Simulation summary

HSE06 predicts that a neutral O vacancy (site 3 of 4) in SnZrGe2O7 (space group C2) (33-atom cell) has a calculated width of the largest electronic gap close to E_F of 3.646 eV and a calculated energy gap between occupied and unoccupied states of 3.646 eV. mBJ predicts that Zn6STe5 (space group Pm) has a calculated width of the largest electronic gap close to E_F of 1.980 eV and a calculated energy gap between occupied and unoccupied states of 1.980 eV. HISS predicts that InAl3As3Sb (space group Pm) has a calculated width of the largest electronic gap close to E_F of 1.698 eV and a calculated energy gap between occupied and unoccupied states of 1.698 eV. HSE06 predicts that AgAuGa2Se4 (space group I-4) has a calculated width of the largest electronic gap close to E_F of 0.891 eV and a calculated energy gap between occupied and unoccupied states of 0.891 eV. r2SCAN+rVV10 gives antimony on the tellurium site (Sb(Te)) (next to 3 Ge and 2 La) in LaAgGeTe3 (space group P2_1/m) (sublattice concentration 1/12) (remark: doubtful: the moment doesn't fit the electron count, so bands are partly filled on this k-mesh) a calculated width of the largest electronic gap close to E_F of 0.759 eV and a calculated energy gap between occupied and unoccupied states of 0.000 eV. r2SCAN predicts that Cl substituting for Te in AgAlTe2 (space group I-42d) (1 in 16) has a calculated width of the largest electronic gap close to E_F of 1.443 eV and a calculated energy gap between occupied and unoccupied states of 0.000 eV. Measurements on undoped AgAlTe2 (chalcopyrite, I-42d) find a band gap of 2.2 eV. HISS predicts that B substituting for Ga (site 2 of 3) in In2Ga5Sb7 (space group I-4m2) (1 in 10) has a calculated width of the largest electronic gap close to E_F of 0.773 eV and a calculated energy gap between occupied and unoccupied states of 0.773 eV. DD-r2SCANH gives Cd3Zn2S4Te (space group Imm2) a calculated width of the largest electronic gap close to E_F of 1.711 eV and a calculated energy gap between occupied and unoccupied states of 1.711 eV. HSE06 predicts that a neutral interstitial oxygen atom (O(i)) in CsLiZrF6 (space group P312) (27-atom supercell) has a calculated width of the largest electronic gap close to E_F of 6.113 eV and a calculated energy gap between occupied and unoccupied states of 6.113 eV. MS2 gives SrCaNF (space group R3m) a calculated width of the largest electronic gap close to E_F of 1.952 eV and a calculated energy gap between occupied and unoccupied states of 1.952 eV. PBEsol gives As substituting for S (site 4 of 5) in MgZn5S5Se (space group R3m) (1 in 20) (remark: doubtful: the moment doesn't fit the electron count, so bands are partly filled on this k-mesh) a calculated width of the largest electronic gap close to E_F of 1.187 eV and a calculated energy gap between occupied and unoccupied states of 0.000 eV. HSE06 gives MgCdZnSe3 (space group P3m1) a calculated width of the largest electronic gap close to E_F of 2.071 eV and a calculated energy gap between occupied and unoccupied states of 2.071 eV. PBE0 gives KPO2F2 (space group Pnma) a calculated width of the largest electronic gap close to E_F of 7.978 eV and a calculated energy gap between occupied and unoccupied states of 7.978 eV. HSE06+D3(BJ) gives InGa3Se4 (space group P63mc) a calculated width of the largest electronic gap close to E_F of 1.535 eV and a calculated energy gap between occupied and unoccupied states of 1.535 eV. r2SCAN gives Ge2Si (space group P31m) a calculated width of the largest electronic gap close to E_F of 0.399 eV and a calculated energy gap between occupied and unoccupied states of 0.399 eV. HSE03 gives a neutral Mo vacancy in LiLa2MoO6 (space group P21/c) (40-atom cell) (remark: doubtful) a calculated width of the largest electronic gap close to E_F of 1.485 eV. DD-RSH-CAM predicts that neutral gold on the cadmium site (Au(Cd)) in RbAuCdS2 (space group Pcca) (40-atom supercell) (remark: doubtful) has a calculated width of the largest electronic gap close to E_F of 2.021 eV. When undoped RbAuCdS2 (orthorhombic) is measured, the band gap is 2.81 eV. HSE12s gives Sn5O6 (space group P2_1/c) a calculated width of the largest electronic gap close to E_F of 2.070 eV and a calculated energy gap between occupied and unoccupied states of 2.070 eV. LDA predicts that vanadium on the molybdenum site in 3R-MoS2 (sublattice concentration 1/12) has a calculated width of the largest electronic gap close to E_F of 0.738 eV and a calculated energy gap between occupied and unoccupied states of 0.000 eV. DD-r2SCANH gives B substituting for Al (site 3 of 3) in In2Ga2Al3N7 (space group Cm) (1 in 6) a calculated width of the largest electronic gap close to E_F of 3.119 eV and a calculated energy gap between occupied and unoccupied states of 3.119 eV. HSE06 gives silver on the tin site (Ag(Sn)) in ilmenite-type CaSnO3 (sublattice concentration 1/6) a calculated width of the largest electronic gap close to E_F of 1.902 eV, a calculated energy gap between occupied and unoccupied states of 1.751 eV, a total magnetic moment per cell of 1 Bohr magnetons and a largest on-site spin moment of 0.263 Bohr magnetons. As measured, undoped CaSnO3 (R-3) has a band gap of 4.4 eV (powder, optical absorption). HSE06 gives bromine on the sulfur site (Br(S)) (site 1 of 3) in BeLa3LuS7 (space group P6_3) (sublattice concentration 1/14) (remark: doubtful) a calculated width of the largest electronic gap close to E_F of 2.369 eV, a total magnetic moment per cell of 0.000 Bohr magnetons and a largest on-site spin moment of 0.000 Bohr magnetons. HSE06 predicts that Sn3Ge2SiN8 (space group R3m) has a calculated width of the largest electronic gap close to E_F of 1.928 eV and a calculated energy gap between occupied and unoccupied states of 1.928 eV. HSE06 predicts that tin on the nickel site (Sn(Ni)) in trirutile-type NiTa2O6 (sublattice concentration 1/4) (remark: doubtful: the moment doesn't fit the electron count, so bands are partly filled on this k-mesh) has a calculated width of the largest electronic gap close to E_F of 3.273 eV, a calculated energy gap between occupied and unoccupied states of 0.000 eV, a total magnetic moment per cell of 5 Bohr magnetons and a largest on-site spin moment of 1.754 Bohr magnetons.